Calculated properties

| formula | space group | case | functional | result | lab value |
|---|---|---|---|---|---|
| BaRh$_2$Pb$_2$ | I4/mmm | - | DFT (PBE) | E$_f$ -0.29 eV atom⁻¹ | - |
| GaAs grown in a hydrogen ambient (10^−1 bar, 880 °C, anion share 0.53) with Be at a doping level of 10^19.08 cm⁻³ and given a post-growth anneal at 550 °C | - | - | HSE (33% exact exchange) with charged-cell correction | acceptor level E$_A$ 0.0205 eV | - |
| YBiO$_2$Cl$_2$ | Imma | - | r2SCAN+D4 | DOS effective mass of electrons m$_{de}$ 0.57 m_0; minimum CB to CB+1 separation ΔE$_{min}$ around the CBM 0.11 eV; smallest principal value of the conduction-band effective mass tensor 0.55 m_0; effective electron mass m$_n$* in the direction of largest mass 0.65 m_0; interband spacing to the next-higher band at the electron band edge 0.16 eV; density of states effective mass of holes m$_{dh}$ 4.86 m_0 | - |
| Li2CO3 | P63/mcm | - | r2SCAN meta-GGA | calculated min. direct gap 4.96 eV | Li2CO3 (C2/c): optical gap = 7.5 eV (roughly, between 7.1 and 7.6 eV by the onset's assumed shape, at 295 K, by reflection electron energy loss spectroscopy) |
| Ag2Au3S5 | C2/m | neutral Ag vacancy, Ag-rich | r2SCAN meta-GGA | formation energy 1.38 eV | - |
| ScAu$_4$ (110) | I4/m | - | r2SCAN+rVV10 | E$_{vac}$ − E$_F$ 4.85 eV | - |
| LiScO$_2$ | R$\bar{3}$m | - | r2SCAN meta-GGA | ρ 3.44 g/cm^3; cohesive energy per atom 6.03 eV atom⁻¹ | - |
| InP:Mg ([Mg] = 10^15.4 cm⁻³, growth temperature 600 °C, anion share 0.7) | - | - | HSE (33% exact exchange) defect and phase energies in mass action | dopant supersaturation -0.632 eV | - |
| δ-LaB$_3$O$_6$ | - | - | r2SCAN meta-GGA | total magnetic moment per atom 0.00 Bohr magnetons per atom | - |
| NdRuSi2 | P21/m | - | r2SCAN meta-GGA | ρ 6.77 g/cm^3; decomposition energy (negative if stable) -32 meV/atom; electronic density of states at the Fermi level N(E$_F$) 0.40 per eV per atom | - |
| Cu Σ5(210) GB with both B and Zr | - | - | DFT (PBE) | interfacial work of separation 3.02 J/m^2; energy of segregation -1.68 eV per solute; energy of segregation of the least tightly bound solute -1.93 eV; grain boundary excess length 1.02 Å | - |
| Cs$_2$PdPt$_2$Se$_4$ | Fmmm | - | r2SCAN+rVV10 | volume 28.4 Å3/atom | - |
| La$_2$Ti$_2$Ge$_2$H$_3$ (001) | I4/mmm | - | r2SCAN+rVV10 | E$_{vac}$ − E$_F$ 3.38 eV | - |
| La2Pt2InSnGe2 | Pmmn | - | r2SCAN meta-GGA | E$_f$ -0.98 eV atom⁻¹ | - |
| Ag(100)\|NiO\|NiO\|NiO at −0.3% strain | - | - | VASP (PBE+U) | work function 3.53 eV; ordering energy E$_{ord}$ 61.0 meV; interfacial work of separation 0.460 J/m^2 | - |
| YTeBr (010) | Cmcm | - | r2SCAN+D4 | ionization potential 5.78 eV | - |
| Ni$_4$Ga$_3$Ge | R3 | - | r2SCAN meta-GGA | volume 12.3 Å3/atom | - |
| PdGe$_2$Te$_4$ (0001) | R$\bar{3}$m | - | r2SCAN meta-GGA | surface energy γ 0.04 J/m^2 | - |
| CeP$_2$ | P2$_1$/c | - | r2SCAN+rVV10 | ρ 5.22 g/cm^3; decomposition energy (negative if stable) -11 meV/atom; cohesive energy per atom 5.02 eV atom⁻¹; electronic density of states at the Fermi level N(E$_F$) 0.38 per eV per atom | - |
| La$_2$AsTe | P4/mmm | - | DFT (PBE) | ρ 6.25 g/cm^3; cohesive energy per atom 5.04 eV atom⁻¹; electronic density of states at the Fermi level N(E$_F$) 0.42 per eV per atom | - |
| TiC/HfO$_2$/SiO$_2$ stack (t_HfO$_2$ = 1.8 nm, t_SiO$_2$ = 0.74 nm) with 2 cap-plane Sc and 3 oxygen-plane N atoms | - | - | DFT (PBEsol) | interfacial work of separation 6.92 J/m^2 | - |
| KCd$_2$IO$_6$ | R3 | - | HSE06 hybrid DFT | calculated energy gap 2.99 eV | - |
| WTeO$_6$ | R$\bar{3}$ | - | r2SCAN+D4 | E$_f$ -1.64 eV atom⁻¹ | - |
| −0.5% strained, functionalized Si surface made up of H-Si-Si-NH$_2$ dimers | - | - | VASP (PBE, half hole) | left-atom Si 2p core level shift 0.29 eV; shift in 2p binding energy of the Si atom on the right 0.68 eV | - |